DFT results

compound & symmetry & system & theory & remark & result & lab value \\
\hline
CdI2-type RhTe₂ & - & biaxially strained by +2.4% in the (0001) plane & PBE+rVV10L & - & average volume per atom 24.6 Å3/atom & unstrained RhTe2 (Pa-3): volume 22.27 Å³/atom (diffraction) \\
ZnTe & F-43m & +1.6% biaxial strain in the (001) plane & PBE+D3(BJ) & - & energy relative to the unstrained structure 2.269 meV atom⁻¹; average in-plane stress (tensile positive) 1.041 GPa & - \\
Cs₂ZrF₄Br₂ & P4/mmm & uniaxial strain ε = -1% along [001] & GGA-PBEsol & - & DOS at the Fermi level 0.393 states/eV per atom; energy relative to the unstrained structure 0.183 meV atom⁻¹; uniaxial stress σ (positive in tension) -0.193 GPa & - \\
SnGe & I-4m2 & biaxially strained by +1.6% in the (001) plane & PET-MAD-S 1.6 (machine-learned potential) & - & average volume per atom 29.6 Å3/atom & - \\
WMo3S8 & Pmm2 & +3% biaxial strain in the (010) plane, other dimensions held & rSCAN & - & electron effective mass 0.58 m_0 & - \\
SrPbTi₂O₆ & Pmm2 & uniaxial strain ε = +3.6% along [010] & GGA-PBE & doubtful & electron effective mass 0.77 m_0 & - \\
BaAl2ZrO6 & P4/mmm & - & r²SCAN & - & electron effective mass 0.65 m_0 & - \\
GeSi₂N₄ & R3m & +3.6% (11-20) biaxial strain, out-of-plane dimension fixed & GFN1-xTB (tight binding) & - & energy relative to the unstrained structure 36.84 meV atom⁻¹; average in-plane stress (tensile positive) 15.93 GPa & - \\